[DFT-PBEsol] Sn5Ge3Si2 (space group Cm): cell volume per atom = 28.3 Å³/atom
[optB88-vdW] demicheleite-(Cl) (BiSCl) (space group Pnma), +1.5% uniaxial strain along [001]: cell volume per atom = 26.9 Å³/atom; vs experimental value: unstrained BiSCl (Pnma): volume 25.79 Å³/atom (diffraction)
[SevenNet-0 (machine-learned potential)] K2TaNbO6 (space group Fm-3m): cell volume per atom = 13.2 Å³/atom
[GFN1-xTB (tight binding)] Ti2SeS (space group Imm2), +1.5% biaxial strain in the (100) plane: cell volume per atom = 17.0 Å³/atom
[DFT-PBEsol] Y6ScAlN8 (space group C2/m): cell volume per atom = 13.2 Å³/atom
[PET-OMat-S (machine-learned potential)] SrAl2Ag (space group P4/mmm): cell volume per atom = 22.3 Å³/atom
[DFT-PBE] AlN (space group Fm-3m): cell volume per atom = 8.5 Å³/atom; vs experimental value: AlN (P63mc): volume 10.43 Å³/atom (diffraction)
[SevenNet-0 (machine-learned potential)] Cu4SnSiO8 (space group C2/m): cell volume per atom = 10.9 Å³/atom
[MACE-MPA-0 (machine-learned potential)] YAlO3 (space group Imma): cell volume per atom = 10.4 Å³/atom; vs experimental value: YAlO3 (P63/mmc): volume 12.34 Å³/atom (diffraction)
[DFT-PBE] PbZnSeTe (space group R3m): cell volume per atom = 34.7 Å³/atom
[DFT-PBE] ZrTiNbN3 (space group P3m1): cell volume per atom = 10.9 Å³/atom
[DFT-PBEsol] T2-MgAl2C2, biaxially strained by -1.6% in the (11-20) plane: cell volume per atom = 11.1 Å³/atom; vs experimental value: unstrained MgAl2C2 (P-3m1): volume 11.49 Å³/atom (298 K, diffraction)
[MACE-MPA-0 (machine-learned potential)] CdO (space group P4_2/mnm): cell volume per atom = 17.9 Å³/atom; vs experimental value: CdO (Fm-3m): volume 12.95 Å³/atom (diffraction)
[Stillinger-Weber (force field)] wurtzite ZnSe (space group P6_3mc), biaxially strained by -1.2% in the (10-10) plane: cell volume per atom = 22.5 Å³/atom; vs experimental value: unstrained ZnSe (P63mc): volume 22.39 Å³/atom (diffraction)
[DFT-PBE] Si2GeO6 (space group C2), uniaxial [100] strain of +1.5%: cell volume per atom = 13.8 Å³/atom
[MACE-MPA-0 (machine-learned potential)] CuIn2Al3O8 (space group Cm), biaxially strained by -1.5% in the (001) plane: cell volume per atom = 11.2 Å³/atom
[MACE-MPA-0 (machine-learned potential)] Pb2CdSn3Te6 (space group P4/mmm), uniaxial [110] strain of -0.5%: cell volume per atom = 32.9 Å³/atom
[DFT (LDA)] GeSi2C2 (space group R3m), pressure: 4.5 GPa: cell volume per atom = 11.7 Å³/atom
[DFT-PBEsol] layered perovskite Sr2TiO4, pressure: 4 GPa: cell volume per atom = 13.1 Å³/atom; vs experimental value: Sr2TiO4 (I4/mmm) at ambient pressure: volume 13.58 Å³/atom (diffraction)
[DFT-PBEsol] ZrSiC2 (space group P3m1), P3m1-ordered, unlike-pair fraction 25%: cell volume per atom = 13.2 Å³/atom
[optB88-vdW] ZrSSe (space group P-3m1): cell volume per atom = 24.5 Å³/atom
[DFT-PBE] Sc2BiAlO6 (space group R3): cell volume per atom = 12.2 Å³/atom
[DFT (r2SCAN)] WN (space group P6_3mc): cell volume per atom = 11.7 Å³/atom; vs experimental value: WN (P-6m2): volume 10.23 Å³/atom (diffraction)
[MACE-MPA-0 (machine-learned potential)] Hf2Al3C4 (space group P6_3/mmc): cell volume per atom = 11.9 Å³/atom
[rVV10] In4TeSeS2 (space group P3m1): cell volume per atom = 30.4 Å³/atom
[DFT-PBEsol] HfTi3Si4 (space group P2_1/m): cell volume per atom = 15.1 Å³/atom
[DFT-PBEsol] K2OsCl4Br2 (space group Imm2), at 1 GPa: cell volume per atom = 25.4 Å³/atom
[rev-vdW-DF2] ZrWMo2Se2Te6 (space group Pm), at 4 GPa: cell volume per atom = 23.2 Å³/atom
[DFT (r2SCAN)] ZrTiTa2Si2 (space group Amm2), pressure: 6 GPa: cell volume per atom = 16.3 Å³/atom
[PBE+D3(BJ)] HfSnSe4 (space group P2/m): cell volume per atom = 25.2 Å³/atom
[DFT-PBE] HfZrO4 (space group Pc), uniaxial [010] strain of +2%: cell volume per atom = 11.6 Å³/atom
[PET-OMat-S (machine-learned potential)] Pt3Zn3Sn2 (space group Pmm2), uniaxial [100] strain of -1.6%: cell volume per atom = 17.8 Å³/atom